Computed values

crystal & space group & system & method & V/N [Å^3/atom] & experiment \\
\hline
cuprite (dicopper oxide) & - & - & PET-OMat-S (machine-learned potential) & 13.1 & volume 12.97 Å³/atom (diffraction) \\
C11b tungsten disilicide & - & under biaxial strain of -1.5% in the (100) plane & revPBE & 13.5 & unstrained WSi2 (I4/mmm): volume 13.48 Å³/atom (diffraction) \\
cubic yttrium orthoferrite & Pm$\bar{3}$m & - & DFT (PBE) & 10.7 & YFeO3 (Pnma): volume 11.19 Å³/atom (diffraction) \\
Rh3Cu3Al2 & R-3m & at 2 GPa & DFT (PBE) & 13.5 & - \\
trigonal Ge$_2$TiSbTe$_5$ & P3m1 & uniaxial [11$\bar{2}$0] strain of -1% & rev-vdW-DF2 & 28.0 & - \\
tetragonal SiGe & I$\bar{4}$m2 & - & DFT (PBE) & 17.2 & - \\
wurtzite indium(III) nitride & - & - & rev-vdW-DF2 & 16.2 & volume 15.39 Å³/atom (diffraction) \\
ZrTiN2 & P4/mmm & -2.4% biaxial strain in the (001) plane & PET-OMAD-S (machine-learned potential) & 10.2 & - \\
hcp lutetium & - & under biaxial strain of +2% in the (0001) plane & optB88-vdW & 28.8 & unstrained Lu (P63/mmc): volume 29.69 Å³/atom (diffraction) \\
hexagonal Ge$_3$Si & P$\bar{6}$m2 & uniaxial [0001] strain of -2% & DFT-LDA & 20.9 & - \\
rhombohedral HfZr$_4$CN$_4$ & R3m & - & PET-MAD-S 1.6 (machine-learned potential) & 12.3 & - \\
trigonal CdZn$_5$S$_3$Te$_3$ & P3m1 & - & Stillinger-Weber (force field) & 24.7 & - \\
trigonal titanium(IV) sulfide & P$\bar{3}$m1 & uniaxial [1$\bar{1}$00] strain of -1.2% & DFT-LDA & 17.1 & unstrained TiS2 (P-3m1): volume 19.14 Å³/atom (diffraction) \\
rhombohedral Ga$_8$P$_5$Bi$_2$Sb & R3m & - & PET-OMAD-S (machine-learned potential) & 23.6 & - \\
inverse spinel magnesium gallate & Imma & - & GFN1-xTB (tight binding) & 10.6 & - \\
monoclinic RuCo$_2$NiSi$_8$ & C2/m & at 12 gigapascals & MS2 & 12.4 & - \\
SiC & I-4m2 & -1% biaxial strain in the (001) plane & r2SCAN meta-GGA & 10.5 & unstrained SiC (R3m): volume 10.33 Å³/atom (diffraction) \\
LiAg2Al & Fm-3m & - & DFT (PBE) & 15.9 & volume 15.74 Å³/atom (diffraction) \\
vysotskite (palladium(II) sulfide) & - & - & r2SCAN meta-GGA & 17.4 & volume 17.08 Å³/atom (diffraction) \\
alpha-quartz silicon dioxide & - & uniaxial [0001] strain of +2% & BKS (force field) & 12.9 & unstrained SiO2 (P3221): volume 12.56 Å³/atom (diffraction) \\
Ta2MoSi6 & Immm & - & PET-OMat-S (machine-learned potential) & 14.4 & - \\
hexagonal TaWMo$_2$Se$_8$ & P$\bar{6}$m2 & under biaxial strain of -1.6% in the (0001) plane & PBE+D3(BJ) & 19.6 & - \\
tetragonal InGa$_6$ScN$_8$ & P$\bar{4}$2m & - & PET-MAD-S 1.6 (machine-learned potential) & 12.2 & - \\
orthorhombic Ge$_5$Si & Imm2 & uniaxial [100] strain of -2% & DFT-LDA & 21.1 & - \\